{"compound": "Sb2O3", "space_group": "P4_2/mcm", "method": "DFT-r2SCAN", "calculated band gap E_g [eV]": 0.00, "measured": "Sb2O3 (Fd-3m): optical gap 4.0 eV (roughly, for indirect transitions, at an unstated temperature, by optical measurements)"}
{"compound": "ferroelectric LiNbO3", "method": "DFT-r2SCAN", "calculated band gap E_g [eV]": 3.87, "measured": "optical gap 3.72 eV (single crystal, undoped)"}
{"compound": "HfSiO4", "space_group": "P21/c", "method": "DFT-PBEsol", "remark": "doubtful", "calculated band gap E_g [eV]": 3.06, "measured": "HfSiO4 (amorphous): band gap 6.0 eV"}
{"compound": "calcite-type GaBO3", "method": "GW (G₀W₀@PBE)", "calculated band gap E_g [eV]": 6.04}
{"compound": "rock-salt RbBr", "space_group": "Fm-3m", "method": "DFT (LDA)", "calculated band gap E_g [eV]": 3.90, "measured": "band gap 7.4 eV (rocksalt)"}
{"compound": "ordered Na0.5Li0.5NbO3", "space_group": "R3", "method": "HSE06@PBE", "calculated band gap E_g [eV]": 5.13}
{"compound": "ordered Sn0.25Si0.75C", "space_group": "P3m1", "system": "+2% biaxial strain parallel to (0001)", "method": "GW (G₀W₀@PBE)", "calculated band gap E_g [eV]": 1.90}
{"compound": "SnSi3CGe3", "space_group": "R3m", "method": "WC", "calculated band gap E_g [eV]": 0.00}
{"compound": "ordered GaP0.25As0.75", "space_group": "P-43m", "method": "HSE06+D3(BJ)", "calculated band gap E_g [eV]": 1.76, "measured": "GaP0.25As0.75 (alloy, F-43m): band gap 1.72 eV (film, photoluminescence)"}
{"compound": "Cd7Si", "space_group": "P4/mmm", "system": "under uniaxial strain of +0.5% in the [001] direction", "method": "PW91", "calculated band gap E_g [eV]": 0.00}
{"compound": "TiAs", "space_group": "P6_3/mmc", "system": "-1.5% [1-100] uniaxial strain, lateral dimensions fixed", "method": "DFT-PBEsol", "calculated band gap E_g [eV]": 0.00}
{"compound": "WZ AlAs", "system": "+1.5% biaxial strain parallel to (0001)", "method": "PBE0", "calculated band gap E_g [eV]": 2.96, "measured": "unstrained AlAs (zincblende, F-43m): band gap 2.23 eV (0 K)"}
{"compound": "Ni5PdGe2Si", "space_group": "Amm2", "system": "P = 3 GPa", "method": "DFT-PBEsol", "calculated band gap E_g [eV]": 0.00}
{"compound": "Li2Sn2O5", "space_group": "Ccc2", "system": "under uniaxial strain of +1.5% in the [010] direction", "method": "HSE06@PBE", "calculated band gap E_g [eV]": 3.54}
{"compound": "cubic RuSe2", "method": "PW91", "calculated band gap E_g [eV]": 0.21, "measured": "band gap 0.9 eV"}
{"compound": "Cs2SrPbCl6", "space_group": "P4/mmm", "system": "keeping the Cs2BaPbCl6 lattice", "method": "HSE06@PBE", "calculated band gap E_g [eV]": 3.71}
{"compound": "ZnS", "space_group": "P3m1", "system": "-2.4% biaxial strain parallel to (0001)", "method": "rSCAN", "calculated band gap E_g [eV]": 2.59, "measured": "unstrained ZnS (zinc blende, F-43m): band gap 3.7 eV"}
{"compound": "ZrTaNb2N4", "space_group": "Pmm2", "system": "-3% biaxial strain in the (001) plane", "method": "DFT-PBE", "calculated band gap E_g [eV]": 0.00}
{"compound": "ZrTaTe4", "space_group": "P-3m1", "system": "under uniaxial strain of +1.5% in the [11-20] direction", "method": "r²SCAN+rVV10", "calculated band gap E_g [eV]": 0.00}
{"compound": "MgLaYO4", "space_group": "I4mm", "method": "GW (G₀W₀@PBE)", "calculated band gap E_g [eV]": 4.24}
{"compound": "Li3Ag3Sn2", "space_group": "R3m", "system": "under uniaxial strain of -0.5% in the [1-100] direction", "method": "PBE+D3", "calculated band gap E_g [eV]": 0.00}
{"compound": "In2AlSb3", "space_group": "P3m1", "method": "DFT (LDA)", "remark": "doubtful: the gap is so narrow that the bands may be crossed or inverted", "calculated band gap E_g [eV]": 0.13}
{"compound": "ScAlO3", "space_group": "R3c", "method": "DFT-HSE06", "calculated band gap E_g [eV]": 6.69}
{"compound": "TaNb2C3", "space_group": "P-3m1", "system": "under uniaxial strain of +3.6% in the [0001] direction", "method": "DFT-r2SCAN", "calculated band gap E_g [eV]": 0.00}
{"compound": "Ag5CuSn2", "space_group": "Pm", "system": "-1.5% [001] uniaxial strain, lateral dimensions fixed", "method": "DFT (LDA)", "calculated band gap E_g [eV]": 0.00}
{"compound": "PbGe3Si2N8", "space_group": "Pm", "system": "under uniaxial strain of -2.4% in the [010] direction", "method": "PBE0@PBE", "calculated band gap E_g [eV]": 2.96}
{"compound": "ZrGe2SiO8", "space_group": "C2", "system": "-1.5% biaxial strain parallel to (001)", "method": "HSE06@PBE", "calculated band gap E_g [eV]": 6.28}
{"compound": "InAl2BP4", "space_group": "R3m", "method": "DFT-HSE06", "calculated band gap E_g [eV]": 1.05}
{"compound": "InNbC2", "space_group": "P6_3mc", "method": "DFT-PBEsol", "calculated band gap E_g [eV]": 0.42}
{"compound": "ordered AlAs0.875Sb0.125", "space_group": "Pm", "system": "-1% biaxial strain parallel to (001)", "method": "DFT (LDA)", "calculated band gap E_g [eV]": 1.12}
{"compound": "BaAl2PbO6", "space_group": "P4/mmm", "system": "P = 1.5 GPa", "method": "LAK", "calculated band gap E_g [eV]": 0.00}
{"compound": "Ga7P4As2Sb", "space_group": "R3m", "system": "-0.75% uniaxial strain along [0001]", "method": "DFT-PBEsol", "calculated band gap E_g [eV]": 0.00}